Calculated properties

r²SCAN run on Ni2NbGa (P63/mmc), (10-10) surface finished: γ_surf = 2.39 J/m^2
r²SCAN run on GaHf4Ge (I422) finished: electron-phonon resistivity at 300 K = 31.3 μΩ·cm
r²SCAN run on cubic TiCaO3 finished: shear modulus = 117 GPa, Young's modulus E = 291 GPa [experiment: TiCaO3 (Pnma): shear modulus 106 GPa (ultrasonic interferometry)]
HSE06+D3 run on SnInAgSe4 (I-4) finished: computed E_g = 1.58 eV [experiment: SnInAgSe4 (tetragonal): band gap 0.94 eV]
r²SCAN run on PtLa2Ge (Amm2) finished: Allen-Dynes logarithmic average frequency ω_ln calculated with the r2SCAN functional = 9.3 meV, λ_ep⟨(ħω)²⟩ with the r²SCAN functional = 41 meV²
Ziman's formula (on r2SCAN's electron-phonon coupling, with PBEsol's spin-orbit correction) run on Au4Sr3Si4 (Immm) finished: phonon-limited TCR at 300 K (r2SCAN, including any SOC correction) = 0.359 % per K
Meep, on r2SCAN with the gap of HSE06 run on tetragonal InLiO2 finished: polarization extinction ratio (PER) of the wire grid at 193 nm = 12.9 dB, WGP transmittance at 193 nm = 49 %
r²SCAN run on RuCr2 (Fd-3m) (remark: the magnetic order is undecided) finished: largest site-resolved magnetic moment = 0.20 Bohr magnetons, μ_0M_s = 0.00 T, absolute spin polarisation at the Fermi level = 0.00 %, ferromagnetic stabilization energy relative to the lowest competing magnetic order = 0.0 meV per magnetic atom
r2SCAN, from the elastic constants run on HfNF (P21/c) finished: longitudinal sound velocity v_l (polycrystalline average) = 5.02 km/s, polycrystalline transverse sound velocity = 2.55 km/s, elastic Debye temperature = 353 K
first-order quasi-harmonic phonons in HSE06 (with r2SCAN's k-mesh correction) run on α-PbO2-type ZnF2 finished: mean atomic volume at 300 K from the HSE06 hybrid functional with lattice vibrations included = 11.75 Å³/atom, degree of cancellation of the positive part of the thermal expansion by negative-γ phonon modes at 300 K with the HSE06 hybrid functional = 0.00 % [experiment: ZnF2 (P42/mnm): volume 11.55 Å³/atom (diffraction)]
r²SCAN run on Nb2NaO4 (Pbcm) (remark: the magnetic order is undecided) finished: net spin moment = 0.07 μ_B/atom
r2SCAN+U run on GeV2O6 (P42/mnm) finished: computed E_g = 1.22 eV
r2SCAN+rVV10 run on Li2CdSnS4 (I-42m) finished: net spin moment = 0.00 μ_B/atom
AMSET without the carriers' screening of phonons (r2SCAN's bands fitted to HSE06's, with spin-orbit coupling) run on α-GeSe finished: AMSET-predicted Seebeck coefficient α at n_h = 10¹⁹ cm⁻³ and T = 900 K = 481 μV K⁻¹, intrinsic hole–polar-phonon scattering rate at 900 K = 174.6 per ps, relative contribution of polar optical phonons to hole scattering in the pure crystal at 900 K = 82 %
r²SCAN run on Sn2MgO5 (Cmcm) finished: computed E_g = 2.63 eV
r²SCAN run on RbThF5 (P21/c) finished: net spin moment = 0.00 μ_B/atom